Simulation summary

TaNbO5 [I4mm] | rSCAN | theoretical lowest direct band-gap energy E<sub>dir</sub> 1.695 eV
vaterite calcium carbonate (Ama2 model) | DFT-PBEsol | theoretical lowest direct band-gap energy E<sub>dir</sub> 4.853 eV
GeSiO<sub>4</sub> [#4] | HSE06@PBE | theoretical lowest direct band-gap energy E<sub>dir</sub> 5.912 eV
Li<sub>8</sub>SiGeO<sub>8</sub> [#38], +1.6% uniaxial strain along [010] | HSE06@PBE | theoretical lowest direct band-gap energy E<sub>dir</sub> 6.383 eV
Al7PAs6 [R3m], on the lattice of Ga7PAs6 | PBE0+D3(BJ) | theoretical lowest direct band-gap energy E<sub>dir</sub> 3.314 eV
SnSi<sub>3</sub>O<sub>8</sub> [#5] | PBE0@PBE | theoretical lowest direct band-gap energy E<sub>dir</sub> 6.205 eV
alpha-quartz-type boron phosphate | PBE0@PBE | theoretical lowest direct band-gap energy E<sub>dir</sub> 10.44 eV
tin monoxide (SnO), 2D sheet | DFT-HSE06 | theoretical lowest direct band-gap energy E<sub>dir</sub> 3.629 eV
Zr<sub>4</sub>HfO<sub>10</sub> [#71] | PBE0+D3(BJ)-ATM | theoretical lowest direct band-gap energy E<sub>dir</sub> 5.886 eV
Ga<sub>4</sub>P<sub>2</sub>AsSb [#82], +1.6% biaxial strain in the (110) plane, other dimensions held | HSE06@PBE | theoretical lowest direct band-gap energy E<sub>dir</sub> 1.226 eV
boron nitride (BN) [#42], -3% uniaxial strain along [010], other dimensions held | PBE0 | theoretical lowest direct band-gap energy E<sub>dir</sub> 6.654 eV [experiment: BN (hexagonal (layered), P63/mmc): smallest direct gap = 6.42 eV (film, 300 K, photocurrent excitation spectroscopy)]
Pb<sub>2</sub>Si<sub>4</sub>As<sub>3</sub>P<sub>3</sub>, 2D sheet, on the lattice of Si4Ge2As3P3 | DFT-PBE | theoretical lowest direct band-gap energy E<sub>dir</sub> 1.212 eV
Lu<sub>4</sub>P<sub>2</sub>O<sub>3</sub> [#187], on the lattice of La4P2O3 | mBJ | theoretical lowest direct band-gap energy E<sub>dir</sub> 0.813 eV
HfW<sub>2</sub>S<sub>3</sub>Se<sub>3</sub>, 2D sheet | DFT-r2SCAN | theoretical lowest direct band-gap energy E<sub>dir</sub> 0.658 eV
LiCuH<sub>2</sub> [#122] | r2SCAN+D3(BJ) | theoretical lowest direct band-gap energy E<sub>dir</sub> 2.899 eV
Ta2O5 [I4/mmm], at 5 GPa | HSE06@PBE | theoretical lowest direct band-gap energy E<sub>dir</sub> 3.553 eV [experiment: Ta2O5 (Amm2) at ambient pressure: band gap = 4.0 eV (powder, diffuse reflectance)]
GeSi<sub>3</sub> [#115] | revTPSS | theoretical lowest direct band-gap energy E<sub>dir</sub> 0.594 eV
cadmium metastannate (CdSnO<sub>3</sub>) [#155], +3% biaxial strain in the (0001) plane, other dimensions held | DFT-HSE06 | theoretical lowest direct band-gap energy E<sub>dir</sub> 1.922 eV [experiment: unstrained CdSnO3 (Pnma): band gap = 3.0 eV (powder)]
lithium antimonate (LiSbO<sub>3</sub>) [#148], -4.5% biaxial strain in the (11-20) plane | HSE06@PBE | theoretical lowest direct band-gap energy E<sub>dir</sub> 4.670 eV
Rb<sub>3</sub>NbO<sub>8</sub> [#121] | r2SCAN+D3(BJ) | theoretical lowest direct band-gap energy E<sub>dir</sub> 3.484 eV
Na<sub>2</sub>PtO<sub>2</sub> [#71], -2.4% biaxial strain in the (001) plane | HSE06@PBE | theoretical lowest direct band-gap energy E<sub>dir</sub> 3.314 eV
Zr<sub>2</sub>Si<sub>3</sub>C<sub>5</sub> [#156] | HSE06@PBE | theoretical lowest direct band-gap energy E<sub>dir</sub> 1.699 eV
AuBiSbCl [#160], at 1 GPa | DFT-HSE06 | theoretical lowest direct band-gap energy E<sub>dir</sub> 1.519 eV
cadmium titanate (CdTiO<sub>3</sub>) [#161], on the lattice of MnTiO3 | DFT-PBE | theoretical lowest direct band-gap energy E<sub>dir</sub> 2.524 eV [experiment: unstrained CdTiO3 (Pnma): band gap = 2.8 eV (powder, diffuse reflectance)]
Rb<sub>3</sub>Bi [#225], at 2 GPa | GW (G₀W₀@PBE) | theoretical lowest direct band-gap energy E<sub>dir</sub> 1.423 eV
SnSiC<sub>2</sub> [#115], -0.5% biaxial strain in the (100) plane | HSE06@PBE | theoretical lowest direct band-gap energy E<sub>dir</sub> 2.847 eV
cubic perovskite STO | GW (G₀W₀@PBEsol) | theoretical lowest direct band-gap energy E<sub>dir</sub> 3.717 eV [experiment: smallest direct gap = 3.75 eV (perovskite, ellipsometry)]
CaMgTe<sub>2</sub> [#156], +3.6% biaxial strain in the (0001) plane | revPBE | theoretical lowest direct band-gap energy E<sub>dir</sub> 2.006 eV
magnesium telluride (MgTe) [#216] | PBE+D3(BJ) | theoretical lowest direct band-gap energy E<sub>dir</sub> 2.523 eV [experiment: band gap = 3.6 eV]
beta-silicon nitride [#176], started as P63/m | HSE06@PBE | theoretical lowest direct band-gap energy E<sub>dir</sub> 6.037 eV [experiment: Si3N4 (Fd-3m): band gap = 4.85 eV (powder, soft X-ray emission and absorption)]
cadmium fluoride (CdF<sub>2</sub>) [#60] | DFT-PBEsol | theoretical lowest direct band-gap energy E<sub>dir</sub> 2.782 eV [experiment: CdF2 (Fm-3m): smallest direct gap = 8.4 eV]
In<sub>2</sub>AlP<sub>2</sub>As [#156] | DFT-HSE06 | theoretical lowest direct band-gap energy E<sub>dir</sub> 1.415 eV